Computed values

Compound & Space group & Case & Theory & Remark & Result & measured \\
\hline
CsLiSO4 & F-43m & - & B1WC & - & computed minimum direct band gap 7.049 eV & - \\
CuO & P42/mmc & +4.5% biaxial strain in the (100) plane & PBEsol & - & electronic density of states near the Fermi level (within about 0.2 eV) 0.566 states/eV per atom; mean magnitude of the group velocity on the Fermi surface 2.906 10⁵ m/s; strain energy per atom 39.52 meV/atom; average of the two in-plane principal stresses (tension taken as positive) 12.67 GPa & - \\
Zn3PbS3Te & P3m1, #156 & on the lattice of HgZn3S3Te & r²SCAN & without LO-TO splitting & maximum zone-center phonon frequency (no LO-TO splitting) 369 1/cm & - \\
In2Ba3O6 & I4/mmm, #139 & -1% biaxial strain in the (110) plane & BEEF-vdW & - & strain energy per atom 2.258 meV/atom; average of the two in-plane principal stresses (tension taken as positive) -1.830 GPa & - \\
AlMoTi2 & P4/mmm, #123 & - & LDA & - & electronic density of states near the Fermi level (within about 0.2 eV) 0.652 states/eV per atom; mean magnitude of the group velocity on the Fermi surface 3.611 10⁵ m/s & - \\
Au4Si & I-42m, #121 & -4.5% uniaxial strain along [110], other dimensions held & PET-OMat-S (machine-learned potential) & - & strain energy per atom 14.99 meV/atom; tension-positive uniaxial stress -6.257 GPa & - \\
AlIn4Sb5 & I-4, #82 & - & HSE06 & - & V/N 33.8 A^3/atom & - \\
NaGaSnO4 & I-4 & - & r²SCAN & - & calculated density 4.096 g/cm^3; mean nearest-neighbour distance 1.931 Å; unit-cell edge length a 5.316 Å; unit-cell parameter c 7.901 Å; mean distance between the tin site and the 4 closest atoms 1.960 Å & - \\
Pt2Mo-type Ni2Mo & Immm, #71 & -3% biaxial strain in the (001) plane & HSE06 & without LO-TO splitting & maximum zone-center phonon frequency (no LO-TO splitting) 290 1/cm & - \\
CaHfSb2 & R3m & - & r²SCAN & - & calculated density 6.753 g/cm^3; mean nearest-neighbour distance 2.984 Å; unit-cell edge length a 4.201 Å; unit-cell parameter c 22.30 Å; mean distance between the hafnium site and the 6 closest atoms 2.928 Å & - \\
AuAg5Hf6 & Cmm2, #35 & - & r²SCAN+rVV10 & - & computed band gap Eg 0.00 eV & - \\
BiAuSr2O6 & C2/m, #12 & - & r²SCAN+D3(BJ)-ATM & doubtful: it includes the strain energy of another functional's geometry & E_f -1.78 eV/atom & - \\
PbSn2GeSe2Te2 & Pm, #6 & -0.8% biaxial strain in the (001) plane & r²SCAN+rVV10 & - & strain energy per atom 0.915 meV/atom; average of the two in-plane principal stresses (tension taken as positive) -0.645 GPa & - \\
InZnAu4Sr & I-4m2, #119 & - & PBEsol & - & unit-cell edge length a 7.099 Å; unit-cell parameter c 5.462 Å; calculated density 12.74 g/cm^3; mean nearest-neighbour distance 2.806 Å & - \\
NiZrSi & P4/nmm, #129 & - & PBEsol & without LO-TO splitting & maximum zone-center phonon frequency (no LO-TO splitting) 384 1/cm & - \\
L12 Ni3Cr & - & +2% uniaxial strain along [001], other dimensions held & MEAM (force field) & - & frequency of the lowest Γ-point optical mode (negative values denote imaginary frequencies) 180.6 1/cm & - \\
GaAuTe2 & I-42d, #122 & - & r²SCAN0 & - & V/N 29.4 A^3/atom & - \\
FeRuGa6 & Pmn21 & - & PBEsol & doubtful: the gap is so narrow that the bands may be inverted & effective mass of electrons 0.76 m₀ & - \\
Sn3S2Se4 & Cm & - & vdW-DF-C09 & doubtful & effective mass of electrons 0.35 m₀ & - \\
Ag2RhBa & R3m, #160 & - & LDA & - & V/N 24.0 A^3/atom & - \\
vanadium diselenide & R3m, #160 & at 1 GPa & PBEsol+DMFT & - & largest long-lived d-shell local moment in the paramagnetic state 0.570 Bohr magnetons; largest unscreened (instantaneous) d-shell local moment 1.871 Bohr magnetons; mass enhancement m*/m 1.579 & - \\
germanium selenide & Cmc21, #36 & - & rVV10 & - & V/N 27.4 A^3/atom & GeSe (Pnma): volume 22.91 Å³/atom (diffraction) \\
YCdRbF6 & P312, #149 & - & HSE06 & - & V/N 20.5 A^3/atom & - \\
LiSrCuF6 & P312 & - & LDA & - & V/N 12.3 A^3/atom & - \\